First-principles data

With optB88-vdW, we obtain for anatase hafnium oxide a volume of 13.9 Å³/atom. When HfO2 (P21/c) is measured, the volume is 11.53 Å³/atom (diffraction).

Calculations on RbTaP2O8 (C2/m, no. 12) with AM05 yield a volume of 16.2 Å³/atom.

With r2SCAN meta-GGA, we obtain for Pt7Ni5 (Pmm2, no. 25) (-2% biaxial strain in the (010) plane) (remark: doubtful) a volume of 13.4 Å³/atom.

Calculations on TiRu7 (Fm-3m, no. 225) with DFT (PBEsol) yield a volume of 13.5 Å³/atom.

With DFT (PBEsol), we obtain for La2Mn2O5 (Pbam, no. 55) a volume of 12.2 Å³/atom.

Calculations on HfZrMo4O16 (C2) (at 10 GPa) with r2SCAN meta-GGA yield a volume of 11.9 Å³/atom.

With DFT (PBEsol), we obtain for YGaO3 (Pm-3m, no. 221) a volume of 10.9 Å³/atom.

Calculations on ordered W0.5Mo0.5S0.5Se1.5 (Pm, no. 6) (-0.8% uniaxial strain along [010]) with rev-vdW-DF2 yield a volume of 19.8 Å³/atom.

Calculations on YPt2NiGa4 (R-3m, no. 166) with HSE03 yield a volume of 16.5 Å³/atom.

With Stillinger-Weber (force field), we obtain for ordered Hg0.8Zn0.2Se0.8Te0.2 (Imm2, no. 44) (+2% biaxial strain in the (001) plane) a volume of 28.6 Å³/atom.

With DFT (PBEsol), we obtain for ordered Sr0.5Ba0.5NbO3 (P4/mmm, no. 123) a volume of 13.2 Å³/atom.

Calculations on ordered PbHf0.5Ti0.5O3 (P4/mmm, no. 123) with WC yield a volume of 13.1 Å³/atom.

With r2SCAN meta-GGA, we obtain for Pb4SnS3Se2 (I4/mmm, no. 139) (+2% uniaxial strain along [110]) a volume of 27.9 Å³/atom.

Calculations on ordered Si0.75Ge0.25C (Amm2, no. 38) (at 3 GPa) with r2SCAN0 yield a volume of 10.9 Å³/atom.

With DFT (PBEsol), we obtain for CaSrZn2Sn2 (P-3m1) a volume of 25.1 Å³/atom.

Calculations on nitronium nitrate (dinitrogen pentoxide) (P6_3/mmc, no. 194) with rev-vdW-DF2 yield a volume of 11.6 Å³/atom. Experiment gives it a volume of 11.89 Å³/atom (diffraction).

Calculations on Hf3Pb (Pm-3n, no. 223) with DFT (PBEsol) yield a volume of 21.5 Å³/atom.

Calculations on Mn2CoSn (F-43m, no. 216) (at 10 GPa) with r2SCAN meta-GGA yield a volume of 13.9 Å³/atom.

Calculations on CaLaAlSn (Amm2, no. 38) with PET-MAD-S 1.6 (machine-learned potential) yield a volume of 29.9 Å³/atom.

With r2SCAN+D3(BJ), we obtain for Hf2TaS5Te (Cm, no. 8) a volume of 22.8 Å³/atom.

Calculations on ordered Ti0.5Zr0.5SeTe (C2/m, no. 12) with HSE06+D3(BJ) yield a volume of 24.2 Å³/atom.

Calculations on magnesium germanium nitride (MgGeN2) (R-3m, no. 166) (+1% uniaxial strain along [1-100]) with r2SCAN+D3(BJ) yield a volume of 9.4 Å³/atom.

Calculations on ordered In0.25Al0.625Ga0.125Te0.5S0.5 (Cm, no. 8) (+1.2% biaxial strain in the (100) plane) with HSE06+D3 yield a volume of 27.8 Å³/atom.

With PET-OMat-S (machine-learned potential), we obtain for chalcopyrite silver gallium sulfide a volume of 22.1 Å³/atom. Experiment gives AgGaS2 (I-42d) a volume of 21.30 Å³/atom (diffraction).

Calculations on C16H10ZnN4O2 (P-1) (at 6 GPa) with HSE06+D3 yield a volume of 8.2 Å³/atom.

Calculations on ordered Ba0.5Ca0.5O (P4/mmm, no. 123) with r2SCAN+rVV10 yield a volume of 17.8 Å³/atom.

With r2SCAN meta-GGA, we obtain for SrPbSi (Pnma, no. 62) a volume of 28.9 Å³/atom.

Calculations on TaAu (P4/mmm, no. 123) with DFT-LDA yield a volume of 16.7 Å³/atom.

With r2SCAN meta-GGA, we obtain for FeNi7 (P-6m2) a volume of 10.7 Å³/atom.

With GAM, we obtain for ordered Al0.5In0.5 (Fdd2, no. 43) a volume of 20.4 Å³/atom.

With r2SCAN meta-GGA, we obtain for Ba2Cu2STeF2 (P4mm, no. 99) a volume of 21.0 Å³/atom.

With mBEEF, we obtain for Sr2Pd3AgBi4 (P-4m2, no. 115) a volume of 25.8 Å³/atom.